First-principles data

[PBEsol] Sn2SiC in P3m1 (remark: doubtful): mean Fermi velocity = 3.859 10⁵ m/s
[r2SCAN] intermetallic Ir6Cd3AlGa2 in Cmmm: density of states within about 0.4 eV of the Fermi level = 0.367 states/eV per atom, highest zone-centre vibration of the computed cell = 332.5 cm⁻¹, energy of mixing from Ir2CdAl and Ir2CdGa in the P4/mmm structure = 1.051 meV/atom
[PET-MAD-S 1.6 (machine-learned potential)] cadmium mercury telluride CdHgTe2 in R3m: volume = 35 Å³/atom
[r2SCAN] scandium molybdenum tin nitride Sc3MoSn2N2 in P3m1: resistivity at 300 K = 34 μΩ cm
[r2SCAN+SOC] WGaAl2 in I4/mmm: formation energy = 0.0 eV/atom
[PBEsol] AsLa2Se in P4/mmm: bulk modulus = 76 GPa
[PBEsol+SOC] GeSiC in P3m1, at 1.5 GPa: density of states within about 0.2 eV of the Fermi level = 0.194 states/eV per atom
[LDA] Br3ClNa4 in Pm-3m: formation energy = -2.1 eV/atom
[HSE06] sodium beryllium phosphide NaBeP in P-6m2: formation energy = -0.5 eV/atom
[PBEsol] Cd2ZnSeTe2 in P3m1: lowest optical phonon at the zone centre (negative if imaginary) = 26.64 cm⁻¹, mean lattice thermal conductivity at 300 K = 4.604 W/(m K), lattice thermal conductivity across the c axis at 300 K = 4.723 W/(m K), mean lattice thermal conductivity at 300 K with a single isotope of each element = 4.671 W/(m K)
[MACE-MPA-0 (machine-learned potential)] intermetallic Pt3Sn2Pb in R32: shear modulus (Hill average) = 33.92 GPa, Young's modulus (Hill average) = 92.20 GPa, highest zone-centre vibration of the computed cell = 165.4 cm⁻¹, energy of mixing from PtSn and PtPb in the P63/mmc structure = 0.919 meV/atom, Poisson's ratio (Hill average) = 0.359, longitudinal speed of sound in a polycrystal = 3.415 km/s
[PET-MAD-S 1.6 (machine-learned potential)] intermetallic Hf2TiAg in P4/mmm: formation energy = 0.0 eV/atom
[PBEsol] magnesium cadmium tin antimonide MgCdSn2Sb4 in I-4 (remark: without LO-TO splitting): highest zone-center phonon = 254 cm-1
[r2SCAN+rVV10] CoC2N2SeS in Cm: formation energy = 0.2 eV/atom
[PBEsol] terbium cobalt silicide TbCo2Si2 in I4/mmm: lattice constant a = 3.825 Å, lattice constant c = 9.643 Å, density = 7.838 g/cm³, mean distance to the nearest neighbour = 2.392 Å, mean distance from Co to its 4 nearest neighbours = 2.246 Å [observed: a = 3.885, c = 9.743 Å (polycrystal, neutron powder diffraction)]
[PBEsol] zirconium platinum gallium antimonide Zr2Pt2GaSb in I-42d, +2.4% [110] uniaxial strain, lateral dimensions fixed (remark: doubtful): mean electronic relative permittivity = 18.06, long-wavelength refractive index (mean over directions) = 4.250
[r2SCAN] intermetallic TiNb3 in Immm: volume = 18 Å³/atom
[r2SCAN+D3(BJ)] K5H4F in R-3m: static dielectric constant = 6
[LDA] LaAg2Ga2 in I4/mmm: density of states within about 0.2 eV of the Fermi level = 0.546 states/eV per atom
[vdW-DF2] chalcopyrite MgSiN2 in I-42d, +3% biaxial strain in the (001) plane: calculated band gap = 3.9 eV [observed: unstrained MgSiN2 (wurtzite-type superstructure, orthorhombic, Pna21): band gap 5.6 eV (powder, X-ray absorption and emission spectroscopy)]
[TASK] cadmium mercury telluride Cd5HgTe6 in P3m1: hole mass (harmonic mean over directions) = 0.253 m_e
[r2SCAN+D3(BJ)-ATM] lithium calcium aluminum oxide LiCa2AlO4 in I-42m (remark: doubtful: it includes the strain energy of another functional's geometry): formation energy = -2.9 eV/atom
[MACE-MPA-0 (machine-learned potential)] Br2HIRb4 in P2/m: shear modulus (Hill average) = 6.27 GPa, Young's modulus (Hill average) = 16.22 GPa, Poisson's ratio (Hill average) = 0.294, longitudinal speed of sound in a polycrystal = 2.593 km/s, transverse speed of sound in a polycrystal = 1.400 km/s, elastic Debye temperature = 135.1 K
[WC] calcium zirconium nitride CaZrN2 in R-3m, at 12 gigapascals: volume = 12 Å³/atom